DFT results

tetragonal Eu2CdN2 in I4/mmm
functional: r2SCAN meta-GGA
bulk modulus: 89 GPa

CuInP2Se6 in P-31c
functional: r2SCAN+rVV10
density: 5.07 g/cm³
energy above competing phases: 13 meV/atom
cohesive energy: 3.30 eV/atom

orthorhombic LiTiCl3 in Fddd
functional: r2SCAN+U+rVV10
density: 2.59 g/cm³
energy above competing phases: 18 meV/atom

Mn3Ni4Al in P4/mmm
functional: r2SCAN meta-GGA
shear modulus: 77 GPa
Young's modulus: 199 GPa

monoclinic Na2RuTaO6 in P21/c
functional: r2SCAN+rVV10
net moment: 0.00 μB/atom

Ba2AuBi in Fm-3m
functional: HSE06 hybrid DFT
calculated least direct gap: 1.18 eV
density: 7.72 g/cm³
energy above competing phases: -9 meV/atom

tetragonal Pd2TiBO5 in P4/nmm, treated as non-magnetic
functional: r2SCAN meta-GGA
volume: 10.4 Å³/atom

rhombohedral CoGeF6 in R-3
functional: r2SCAN meta-GGA
volume: 11.8 Å³/atom

rutile MnF2 in P42/mnm, transition: Néel
functional: r2SCAN+U fit to orders
Curie-Weiss temperature by the fit to orders: -65 K
magnon bandwidth by the fit to orders: 9 meV
magnon speed by the fit to orders: 2.6 km/s
experimental value: Curie-Weiss temperature -80 K (approximate, magnetic susceptibility)

trigonal NiPd2F6 in P312
functional: r2SCAN+U
density: 5.56 g/cm³
energy above competing phases: 27 meV/atom

HgSiTe3 in C2/m
functional: vdW-DF3-opt2
net moment: 0.00 μB/atom

monoclinic InIr3S6 in P2
functional: r2SCAN meta-GGA
net moment: 0.00 μB/atom

Si in P6122
functional: LAK
density: 2.12 g/cm³
energy above competing phases: 74 meV/atom
experimental value: Si (phase not stated): density 2.33 g/cm³ (p+ diffused layer)

hexagonal YNi4Cu in P-6m2
functional: DFT (PBEsol)
energy of formation: -0.31 eV/atom

monoclinic Cs2AgAs2O7 in Cm
functional: r2SCAN meta-GGA
net moment: 0.00 μB/atom

RaHgSe2 in Amm2
functional: a Pourbaix diagram (r2SCAN+rVV10, with tabulated energies of ions and oxides)
largest share of its atoms other than O and H that dissolve or leave as gas at pH 7 from −0.7 to 0.7 V: 75 %
volume of the solids with oxygen that it turns into where it is least stable at pH 7 from −0.7 to 0.7 V, over its own: 0.0
largest driving force to decompose in water at pH 7 from −0.7 to 0.7 V: 0.60 eV per atom

monoclinic AlCr2SeCl7 in Cm
functional: r2SCAN+rVV10
density: 3.13 g/cm³
energy above competing phases: 37 meV/atom
cohesive energy: 3.64 eV/atom

Ti4WC5 in R-3m
functional: r2SCAN meta-GGA
net moment: 0.00 μB/atom

monoclinic PbHgF4 in P21/m
functional: DFT-LDA
volume: 13.7 Å³/atom

cubic Co6PdPt in Fm-3m
functional: r2SCAN meta-GGA
density: 11.23 g/cm³
energy above competing phases: 43 meV/atom
cohesive energy: 4.79 eV/atom
states at Fermi level: 0.67 per eV per atom

orthorhombic K2Mn3S4 in C222
functional: r2SCAN meta-GGA
calculated band gap: 1.89 eV

monoclinic Cu2SeS4 in C2
functional: DFT (PBE)
net moment: 0.00 μB/atom

triclinic Ba2BiO3I in P1
functional: r2SCANh
calculated least direct gap: 4.22 eV
density: 5.36 g/cm³

orthorhombic K2Co3O5 in Pmmn
functional: r2SCAN+U
remark: the magnetic order is undecided
largest atomic moment: 2.73 μB
magnetisation: 0.00 T
lead of parallel spins over the best other order: -194 meV per magnetic atom

MgFeGaTe4 in Pm
functional: r2SCAN meta-GGA
density: 4.80 g/cm³
energy above competing phases: 103 meV/atom
cohesive energy: 3.00 eV/atom

NiVF8 in P2/c
functional: r2SCAN+U
volume: 12.5 Å³/atom

cubic Mn3As2 in Pn-3m
functional: r2SCAN meta-GGA
volume: 20.3 Å³/atom

cubic CoSbS in P213
functional: DFT (PBE)
energy of formation: -0.35 eV/atom

tetragonal Cs2HgPdI6 in I4/mmm
functional: r2SCAN+rVV10
net moment: 0.00 μB/atom

rhombohedral Bi2Sn3I6 in R-3m
functional: HSE06 hybrid DFT
calculated least direct gap: 0.60 eV

RhPSe in P213
functional: r2SCANh
calculated band gap: 1.89 eV

monoclinic La2MgZrO6 in C2/m
functional: r2SCAN meta-GGA
remark: the crystal is unstable
energy to give off O2: 11.38 eV per molecule